Computed values

CrOCl (Pmmn), compare: mixture by LDA → volume V calculated within the local density approximation (LDA) 14.81 Å³/atom, LDA formation energy -1.715 eV atom⁻¹, LDA max. site moment 2.33 Bohr magnetons [lab value: formation enthalpy -566.47 kJ/mol (298 K)]
NaLi5(CO3)3 (P1), compare: mixture by LDA → volume V calculated within the local density approximation (LDA) 9.15 Å³/atom, LDA formation energy -2.116 eV atom⁻¹
SiB6O11 (C2), compare: mixture by LDA → volume V calculated within the local density approximation (LDA) 21.67 Å³/atom, LDA formation energy -2.680 eV atom⁻¹
LiLu5Ti2O12 (P21/c), compare: mixture by LDA → volume V calculated within the local density approximation (LDA) 10.85 Å³/atom, LDA formation energy -3.634 eV atom⁻¹
Ta2CN2 (P-3m1), compare: mixture by LDA → volume V calculated within the local density approximation (LDA) 12.23 Å³/atom, LDA formation energy -0.795 eV atom⁻¹
CaCu2S2 (I4_1/amd), compare: structure by LDA → volume V calculated within the local density approximation (LDA) 18.14 Å³/atom, LDA formation energy -0.924 eV atom⁻¹
Cs2Ce(PO4)2 (P-3m1), compare: mixture by LDA → volume V calculated within the local density approximation (LDA) 19.32 Å³/atom, LDA formation energy -2.859 eV atom⁻¹
TiVC2 (I4_1/amd), compare: mixture by LDA → volume V calculated within the local density approximation (LDA) 9.06 Å³/atom, LDA formation energy -0.741 eV atom⁻¹
WGe2 (I4/mmm), compare: elements by LDA → volume V calculated within the local density approximation (LDA) 14.61 Å³/atom, LDA formation energy -0.030 eV atom⁻¹
Na2WO4 (Fd-3m), compare: elements by LDA → volume V calculated within the local density approximation (LDA) 12.73 Å³/atom, LDA formation energy -2.378 eV atom⁻¹ [lab value: volume 13.59 Å³/atom (298 K, diffraction), formation enthalpy -1545 kJ/mol (reaction calorimetry)]
Ti6Nb7Mo3Cu2 (P4mm), compare: mixture by LDA → volume V calculated within the local density approximation (LDA) 15.55 Å³/atom, LDA formation energy -0.056 eV atom⁻¹
AuCu3-type YPt3, compare: elements by LDA → volume V calculated within the local density approximation (LDA) 16.39 Å³/atom, LDA formation energy -1.024 eV atom⁻¹ [lab value: volume 16.84 Å³/atom (diffraction), formation enthalpy -347.6 kJ/mol (direct synthesis calorimetry)]